DFT results

Within PBE, MoSi3C4 (Cm) (-1% uniaxial strain along [001]) is found to have a lattice constant a of 20.85 Å, a lattice constant b of 3.160 Å, a lattice constant c of 5.469 Å, a density of 4.250 g/cm³, a mean distance to the nearest neighbour of 1.908 Å and a shortest distance from C to its first shell of neighbours of 1.857 Å.
Within PET-OMAD-S (machine-learned potential), ordered Zr0.5Ti0.5N (P-6m2) (started as P3m1) is found to have an energy relative to the P-6m2 structure of 0.00 meV/atom.
ScAlIn2O6 (R3) (-4.5% uniaxial strain along [0001], other dimensions held) was studied in PBEsol0, where its calculated smallest direct gap equals 4.994 eV.
Within HSE06, HfSnS4 (Pc) is found to have a calculated smallest direct gap of 1.192 eV.
Within WC, BaSrHfTiO6 (F-43m) (-2.25% biaxial strain in the (001) plane, other dimensions held) is found to have a calculated smallest direct gap of 2.526 eV.
Pb2Si4CGe5 (P3m1) (at 6 GPa) was studied in r2SCAN+rVV10, where its change in volume equals -8.926 %.
KF (Fm-3m) (-1% uniaxial strain along [001]) was studied in PBEsol, where its density equals 2.595 g/cm³, its mean distance to the nearest neighbour equals 2.628 Å, its shortest distance from K to its first shell of neighbours equals 2.628 Å, its longest distance from K to its first shell of neighbours equals 2.659 Å and its mean transverse strain equals 0.173 %. When unstrained KF (carobbiite, Fm-3m) is measured, the density is 2.48 g/cm³.
lead zirconate titanate 50/50 (Pb2ZrTiO6) (P4/mmm) was studied in PBE, where its hole mass (harmonic mean over directions) equals 0.465 m_e.
TiRuO3 (R3c) was studied in LDA, where its calculated band gap equals 0.43 eV.
Within GFN1-xTB (tight binding), Ti3SiO8 (Cmmm) (+1.2% shear strain between [010] and [100]) is found to have a calculated band gap of 1.47 eV.
Within r2SCAN, YAgGe (P-62m) (-1% uniaxial strain along [11-20]) is found to have an energy relative to the unstrained cell of 0.909 meV/atom and a uniaxial stress, positive in tension of -1.352 GPa.
hafnium germanate (HfGeO4) (P-4m2) was studied in r2SCAN, where its volume equals 10.5 Å³ per atom. As measured, HfGeO4 (I41/a) has a volume of 10.34 Å³/atom (diffraction).
Li2GeMoO6 (R-3) was studied in HSE06@PBE, where its calculated band gap equals 4.02 eV.
Within RPBE, TiWSi4 (Amm2) is found to have a density of states within about 0.2 eV of the Fermi level of 0.556 states/eV per atom.
Within PBE, ordered MoTe1.75S0.25 (Cm) (remark: doubtful: it includes the strain energy of another functional's geometry) is found to have a formation energy of -0.34 eV per atom.
vacancy-ordered double perovskite cesium hexachlorostannate(IV) (+0.8% uniaxial strain along [001]) was studied in PBEsol, where its energy relative to the unstrained cell equals 0.038 meV/atom and its uniaxial stress, positive in tension equals 0.098 GPa.
Within LDA, a sheet of Cd2AsI is found to have a calculated smallest direct gap of 0.387 eV.
Within PET-OMat-S (machine-learned potential), RuNiSi2 (P21) (+1.6% biaxial strain in the (100) plane, other dimensions held) is found to have a lowest optical phonon at the zone centre (negative if imaginary) of 115.2 cm⁻¹.
Ta3Ir2Co6Al (Cm) (at 6 GPa) was studied in vdW-DF-C09, where its density of states within about 0.4 eV of the Fermi level equals 1.092 states/eV per atom.
In5GaAl2As6Sb2 (Pm) was studied in PET-MAD-S 1.6 (machine-learned potential), where its bulk modulus equals 56 GPa.
A 2D sheet of tin dibromide (SnBr2) was studied in PBEsol, where its mean distance to the nearest neighbour equals 2.980 Å, its height between the outermost atoms equals 3.329 Å, its lattice constant a equals 4.280 Å and its mean distance from the Sn site to its 6 nearest neighbours equals 2.980 Å.
Within HSE06, BiVS2Se2 (P3m1) is found to have a net magnetic moment of 0.16 μB per atom.
Within PBEsol, GaSb4As5 (Cm) is found to have a volume of 29.3 Å³ per atom.
WMo2 (Fmmm) (+1.5% biaxial strain in the (001) plane) was studied in RPBE, where its density of states within about 0.2 eV of the Fermi level equals 0.556 states/eV per atom and its mean Fermi velocity equals 7.333 10⁵ m/s.